DFT results

Compound & Space group & System & Theory & Result & measured \\
\hline
Mn$_{2}$OF$_{3}$ & C2/m, No. 12 & - & r2SCAN+rVV10 & crystallographic density D$_{x}$ 4.29 g cm⁻³; cohesive energy 4.73 eV per atom & - \\
germanium phosphide & P4/mmm, No. 123 & - & r2SCAN+D4 & total magnetic moment per atom 0.00 μB per atom & - \\
Ba$_{2}$AsCl & I4$_{1}$/amd, No. 141 & - & HSE & computed minimum vertical gap between the valence and conduction bands 1.13 eV & - \\
V$_{2}$SiB$_{2}$ & P6$_{3}$/mmc, No. 194 & - & r²SCAN & shear modulus 167 GPa; Young's modulus 404 GPa & - \\
LiSrN2 & Pnma & - & r²SCAN & mean atomic volume 13.9 Å³ per atom & - \\
TlFeF$_{4}$ & P4/mbm, No. 127 & - & r2SCAN+U+rVV10 & site magnetic moment (max.) 4.03 μB; volume magnetization μ$_{0M}$ 0.00 T; energy of the lowest non-ferromagnetic order relative to the ferromagnetic state -92 meV per magnetic atom & - \\
Li2Ni3RuO8 & C2/m & - & r2SCAN+U & mean atomic volume 9.9 Å³ per atom & - \\
K$_{2}$NaVO$_{4}$ & I$\bar{4}$, No. 82 & - & HSE & computed minimum vertical gap between the valence and conduction bands 5.53 eV & - \\
PHCl$_{2}$ & P$\bar{1}$, No. 2 & - & r2SCAN+D4 & E$_{f}$ -0.55 eV per atom & - \\
Ba$_{2}$InPaO$_{6}$ & Fm$\bar{3}$m, No. 225 & - & HSE & computed band gap E$_{g}$ 5.23 eV & - \\
FeRhPtCu & P4mm, No. 99 & - & r²SCAN & E$_{f}$ -0.22 eV per atom & - \\
KNO & P$\bar{1}$, No. 2 & - & r2SCANh & E$_{f}$ -0.83 eV per atom & - \\
YPtSb & F-43m & - & GGA-PBE & mean atomic volume 24.2 Å³ per atom & volume 23.05 Å³/atom (diffraction) \\
orthorhombic perovskite lanthanum manganite & - & - & GGA-PBE & E$_{f}$ -2.61 eV per atom & formation enthalpy -1425 kJ/mol, or -2.954 eV/atom (298.15 K, experimental standard enthalpy) \\
LaCrN$_{2}$ & P4/nmm, No. 129 & - & r²SCAN & mean atomic volume 13.6 Å³ per atom & - \\
Ba2NbO3N & Cmcm & - & DD-r2SCANH with spin-orbit coupling & computed band gap E$_{g}$ 1.92 eV & - \\
TlBi3O4I2 & Amm2 & - & HSE & computed band gap E$_{g}$ 2.18 eV & - \\
CaTi(BO$_{3}$)$_{2}$ & R$\bar{3}$, No. 148 & - & an optimally tuned hybrid (PBE-based) & computed smallest vertical gap minus fundamental gap at the optimally tuned hybrid level 0.00 eV; optimally tuned short-range exact-exchange fraction 30.1 %; quadratic spread of the Wannier function used to tune the functional 0.94 Å² & - \\
pyrochlore sodium antimonate & - & - & r2SCAN+rVV10 & mean atomic volume 13.4 Å³ per atom & volume 13.27 Å³/atom (diffraction) \\
KCuAsO4 & I-4 & - & HSE & E$_{f}$ -1.35 eV per atom & - \\
NiTiN & P4/nmm & - & r²SCAN & mean atomic volume 10.1 Å³ per atom & - \\
Cs$_{3}$V$_{2}$O$_{5}$F$_{4}$ & P1, No. 1 & - & HSE & computed minimum vertical gap between the valence and conduction bands 3.96 eV & - \\
Au$_{3}$In & P6$_{3}$/mmc, No. 194 & - & r²SCAN & crystallographic density D$_{x}$ 15.88 g cm⁻³; cohesive energy 3.30 eV per atom; density of states at the Fermi energy 0.33 per eV per atom & - \\
CsICl & I4/mmm, No. 139 & - & r²SCAN & mean atomic volume 46.2 Å³ per atom & - \\
KSrCeBiO$_{6}$ & F$\bar{4}$3m, No. 216 & - & r²SCAN & E$_{f}$ -2.36 eV per atom & - \\
Mg$_{2}$NbB$_{6}$ & P6/mmm, No. 191 & spin-unpolarized & r²SCAN & compression modulus 185 GPa & - \\
NaLi$_{3}$Pt$_{2}$Bi$_{2}$ & R3m, No. 160 & - & r²SCAN & E$_{f}$ -0.50 eV per atom & - \\
K2LaBiTe4 & P2/m & - & a calculation of effective masses (r2SCAN on HSE06's structure, without spin-orbit coupling) & effective electron mass m$_{n}$* in the direction of lowest mass 0.16 m0; effective electron mass m$_{n}$* in the direction of largest mass 0.88 m0; conduction-band density of states effective mass 0.58 m0; splitting between the lowest and next conduction bands at the conduction band minimum 0.88 eV; minimum energy separation to the next conduction band for states near the CBM 0.63 eV; splitting between the spin-up and spin-down conduction band minima 0.00 eV & - \\
BaCdSi$_{4}$S$_{10}$ & I$\bar{4}$, No. 82 & - & r2SCAN+rVV10 & total magnetic moment per atom 0.00 μB per atom & - \\
rhodium vanadate & P$\bar{4}$2$_{1}$m, No. 113 & - & r²SCAN & E$_{f}$ -1.84 eV per atom & - \\
LiNiCo$_{3}$S$_{4}$ & P$\bar{4}$2m, No. 111 & - & r²SCAN & crystallographic density D$_{x}$ 4.03 g cm⁻³; cohesive energy 4.13 eV per atom; density of states at the Fermi energy 0.07 per eV per atom & - \\
Lu$_{2}$Mn$_{2}$Se$_{5}$ & C2/m, No. 12 & - & r2SCAN+rVV10 & mean atomic volume 25.5 Å³ per atom & - \\